[r2SCAN meta-GGA] Cd3ZnSe4 in Amm2, sheared by +2.4% between the [010] and [100] axes: lowest optical phonon at the zone centre (negative if imaginary) = 33.80 cm⁻¹
[GW (G0W0@r²SCAN)] Cd3Zn2STe4 in Cm: computed smallest direct gap = 1.747 eV
[SevenNet-l3i5 (machine-learned potential)] CsRb3Te2 in P-4m2: bulk modulus = 11 GPa
[DFT (PBEsol)] MgLaPd2Ge2 in P-3m1 (remark: doubtful): resistivity from phonons at 300 K (in the basal plane) = 62.41 μΩ cm, resistivity from phonons at 300 K (along c) = 104.8 μΩ cm, electron-phonon coupling constant λ = 1.901, electrons' mean free path at 300 K = 2.322 nm
[PBEsol+DMFT] Co2Al2Si in P-3m1, -1% uniaxial strain along [0001]: largest lasting moment of a d shell in the paramagnet = 0.108 μB, largest instantaneous moment of a d shell = 1.311 μB, mass enhancement of the quasiparticles = 1.266
[r²SCAN+rVV10] Na2TlInI4 in P2/m: formation energy = -1.22 eV per atom
[r2SCAN meta-GGA] Sr2RuGa in R3m, biaxially strained by -1.5% in the (0001) plane: lowest optical phonon at the zone centre (negative if imaginary) = 70.95 cm⁻¹
[SevenNet-0 (machine-learned potential)] Hf2AlC MAX phase: lowest optical phonon at the zone centre (negative if imaginary) = 38.14 cm⁻¹
[r²SCAN+rVV10] fcc gold, biaxially strained by -1.5% in the (111) plane: volume = 17.2 Å³ per atom; vs measured: unstrained Au (Fm-3m): volume = 16.96 Å³/atom (diffraction)
[DFT (PBEsol)] ScAgS2 in C2: lowest optical phonon at the zone centre (negative if imaginary) = 50.54 cm⁻¹
[WC] Ti3Mo2Pd in P4/mmm (remark: doubtful: it includes the strain energy of another functional's geometry): formation energy = -0.31 eV per atom
[r2SCAN meta-GGA] Ba3O2Se in P-3m1: hole mass (harmonic mean over directions) = 0.841 m_e
[PET-MAD-S 1.6 (machine-learned potential)] Ba3Mg2As4 in C2/m: formation energy = -1.22 eV per atom
[mBEEF] 2H-SiC in P63mc, -1.5% uniaxial strain along [0001]: volume = 10.1 Å³ per atom; vs measured: unstrained SiC (P63mc): volume = 10.34 Å³/atom (diffraction)
[SOGGA] WZnAl2 in I-4m2, biaxially strained by -2% in the (001) plane: density of states within about 0.2 eV of the Fermi level = 0.142 states/eV per atom, energy relative to the unstrained cell = 14.77 meV/atom, mean in-plane stress, positive in tension = -8.447 GPa
[PET-OMAD-S (machine-learned potential)] In2Al4P3As3 in P3m1: lowest optical phonon at the zone centre (negative if imaginary) = 33.75 cm⁻¹
[DFT (PBEsol)] CaSc2AlO in P4/mmm: lowest optical phonon at the zone centre (negative if imaginary) = 170.2 cm⁻¹, resistivity from phonons at 300 K (in the basal plane) = 25.16 μΩ cm, resistivity from phonons at 300 K (along c) = 34.10 μΩ cm, electron-phonon coupling constant λ = 0.203, electrons' mean free path at 300 K = 8.107 nm
[SevenNet-0 (machine-learned potential)] ScZnAg2 in P4mm: lowest optical phonon at the zone centre (negative if imaginary) = 98.16 cm⁻¹
[SCAN+rVV10] Al5As2P3 in R3m: computed smallest direct gap = 2.594 eV
[r2SCAN meta-GGA] Li3SbS4 (lithium thioantimonate) in P-43m, biaxially strained by +0.5% in the (001) plane: volume = 21.7 Å³ per atom
[PBEsol+DMFT] Hf2TiNbN in P4/mmm: computed band gap = 0.00 eV
[MACE-MPA-0 (machine-learned potential)] Ru3RhSn8 in P422, biaxially strained by +2% in the (100) plane, cell otherwise fixed (remark: without LO-TO splitting): highest zone-center phonon = 155 cm⁻¹
[HSE06 hybrid DFT] cassiterite (tin dioxide), uniaxial [110] strain of -0.8%: computed band gap = 2.97 eV; vs measured: unstrained SnO2 (rutile, P42/mnm): band gap = 3.5 eV
[MACE-MPA-0 (machine-learned potential)] MgSnTeO6 in P312: volume = 12.2 Å³ per atom